First-principles data

formula, symmetry, method, result, expt.
SnWSe4, C2/m, r2SCAN+rVV10, average W-site bond length (6 nearest neighbors) 2.548 Å, -
YbCu2, Fd-3m, r2SCAN-L, volume per atom 16.3 Å³ per atom, YbCu2 (Imma): volume 18.22 Å³/atom (diffraction)